tetragonal Sc-Pt-Cu compound Sc3PtCu2 [P4/mmm] by HSE06 -> DOS within ~0.2 eV of EF 0.497 states/eV per atom
monoclinic Ti-Nb compound TiNb4 [C2/m], ε_[100] = +0.8%, uniaxial by HSE06 -> cell volume per atom 17.7 Å³ per atom
tetragonal lanthanum titanium aluminum oxide (LaTiAl2O6) [P4/mmm], lattice fixed to that of LaYAl2O6 by r2SCAN -> mean distance to the closest neighbouring atom 1.998 Å, average nearest-neighbor distance at the 12-coordinate Ti site 2.592 Å
tetragonal Ti-Mo-Al compound Ti3Mo2Al [P4/mmm] by MACE-MPA-0 (machine-learned potential) -> shear modulus (VRH average) 39.93 GPa, E_Hill 109.6 GPa, second-order elastic constant C11 226.9 GPa, second-order elastic constant C12 116.4 GPa, second-order elastic constant C13 105.7 GPa, second-order elastic constant C33 190.8 GPa
Sc2C [P-3m1], at 8 GPa by PET-OMAD-S (machine-learned potential) -> cell volume per atom 15.9 Å³ per atom
monoclinic tungsten aluminum indium selenide (W2AlInSe8) [Cm] by PBEsol (remark: doubtful: two programs disagree under PBEsol) -> n(589 nm) 3.081
cubic indium germanide (InGe) [F-43m] by r2SCAN -> mass per unit volume 5.371 g/cc, mean distance to the closest neighbouring atom 2.660 Å, cell length a 6.143 Å, average nearest-neighbor distance at the 4-coordinate In site 2.660 Å
triclinic Sr-Au-Sn-Pb compound Sr3Au2Sn3Pb [P-1], P1 site ordering, fraction of unlike pairs = 0% by HSEsol -> calculated E_gap 0.00 eV
cubic tantalum antimonide (TaSb) [P2_13] by PET-OMat-S (machine-learned potential) -> cell volume per atom 20.2 Å³ per atom
hexagonal NiS2 (nickel disulfide) [P6_3mc], uniaxially strained by -3.6% along [11-20], zero transverse strain by optB86b-vdW -> DOS within ~0.2 eV of EF 0.387 states/eV per atom
tetragonal Sc-Ru-Co compound Sc4RuCo3 [P4/mmm] by HSE06 (remark: doubtful) -> DOS within ~0.2 eV of EF 0.177 states/eV per atom
monoclinic Ir1 S1 Sb1 [P2_1/c] by PET-MAD-S 1.6 (machine-learned potential) -> cell volume per atom 19.4 Å³ per atom; vs measured: Ir1 S1 Sb1 (Pca21): volume 18.23 Å³/atom (diffraction)
triclinic P9 S2 Se4 [P-1] by r2SCAN -> mass per unit volume 3.289 g/cc, mean distance to the closest neighbouring atom 2.322 Å, cell length a 5.800 Å, cell length b 5.813 Å, c 11.52 Å, avg. 1NN shell distance (P site) 2.385 Å
YGe3 [Cmcm], at 2 GPa by SevenNet-l3i5 (machine-learned potential) -> cell volume per atom 20.5 Å³ per atom
monoclinic Cl4 Cu4 I2 Rb1 Tl1 [Pm] by SG4 -> me* 0.62 m_e
AgC2N3 [Pnma], -3% biaxial strain in the (001) plane by r2SCAN -> elastic strain energy 2.812 meV/atom, average in-plane stress (tensile positive) -0.882 GPa
monoclinic barium niobium oxide (BaNb3O8) [P2_1/m] by BEEF-vdW (remark: doubtful: a missing or small moment may come from starting with too little spin, or none) -> calculated E_gap 0.00 eV
In3S4 [Cmmm], -3% uniaxial strain along [010], other dimensions held by PBEsol (remark: doubtful) -> elastic strain energy 8.419 meV/atom
monoclinic nickel thallium telluride (NiTlTe) [C2/m] by HISS -> DOS within ~0.2 eV of EF 0.237 states/eV per atom
monoclinic molybdenum manganese fluoride (MoMnF5) [C2/c] by PBEsol -> me* 1.58 m_e
Nb6Cr8Co8Ge7 [Fm-3m] by PBE -> cell length a 11.54 Å
tetragonal Br1 C1 N1 [P4/nmm] by r2SCAN+D3(BJ) -> directionally averaged hole effective mass (harmonic mean) 2.110 m_e
C54 titanium digermanide [Fddd], ε_[100] = +2%, uniaxial by PBEsol -> DOS within ~0.2 eV of EF 0.353 states/eV per atom, elastic strain energy 3.924 meV/atom, longitudinal stress in uniaxial tension (+) or compression (−) 4.117 GPa
trigonal Ga2 In4 S1 Se5 [P3m1], at p = 6 GPa by MS-B86bl -> directionally averaged hole effective mass (harmonic mean) 0.232 m_e